Within MACE-MPA-0 (machine-learned potential), LaYRu$_4$As$_4$ (No. 12) (remark: without LO-TO splitting) is found to have a top optical phonon of 253 cm-1.
Within HSE06@PBE, In$_2$AlP$_3$ (No. 119) is found to have a calculated band gap of 2.09 eV.
Within PBEsol, HfTi$_7$Si$_7$Ge (No. 6) (under 3 GPa) is found to have a density of states within about 0.4 eV of the Fermi level of 0.378 states/eV per atom.
Mn3GeO4 (Cm) was studied in rev-vdW-DF2, where its mean distance from the Mn site to its 4 nearest neighbours equals 2.103 Å.
TiTaRuAg (No. 216) (under 2 GPa) was studied in optB86b-vdW, where its density of states within about 0.2 eV of the Fermi level equals 0.882 states/eV per atom and its mean Fermi velocity equals 2.556 10⁵ m/s.
Within SCAN, Al4AsSb3 (I-42m) (+1.2% biaxial strain in the (001) plane) is found to have a mean electron mass of 0.22 m_e.
InAsO$_4$ (No. 152) was studied in PBEsol (remark: doubtful), where its hole mass (harmonic mean over directions) equals 5.369 m_e.
WFe (No. 65) was studied in PBE+rVV10L, where its net moment equals 0.00 μB/atom.
In2PAs (P3m1) was studied in PBEsol, where its bulk modulus equals 59 GPa.
gray selenium (Se) was studied in LDA, where its mean electron mass equals 0.08 m_e.
Li$_2$VSe$_2$ (No. 115) was studied in MACE-MPA-0 (machine-learned potential) (remark: without LO-TO splitting), where its top optical phonon equals 336 cm-1.
When Co (Im-3m) is measured, the ordered moment is 1.7 μB (film, for Co). Within LDA, Co (No. 229) is found to have a density of states within about 0.2 eV of the Fermi level of 1.496 states/eV per atom, a mean Fermi velocity of 3.146 10⁵ m/s, a spin polarisation near the Fermi level of -81.33 %, a largest spin moment on one atom of 1.744 μB and an energy relative to the hcp structure of 125.1 meV/atom.
Within PBEsol+D3, a nanosheet of BiSbTe$_3$ (in-plane strain: +0.8%, biaxial) is found to have an ionization energy of 5.12 eV.
Within HSE06@PBE, HfZr$_3$O$_8$ (No. 115) ([110]–[001] shear strain: +3.6%) is found to have a calculated band gap of 6.18 eV.
Within LDA, Sr$_2$HfMnO$_6$ (No. 87) is found to have a largest spin moment on one atom of 2.350 μB.
In the lab, CdIn2Se4 (I-4) shows a density of 5.54 g/cm³ (β) and a = 5.81, c = 11.62 Å (β). Within PBE, defect chalcopyrite CdIn$_2$Se$_4$ (No. 82) is found to have a density of 5.178 g/cm³, a mean distance to the nearest neighbour of 2.641 Å, a lattice constant a of 5.988 Å, a lattice constant c of 11.77 Å and a shortest distance from In to another atom of 2.633 Å.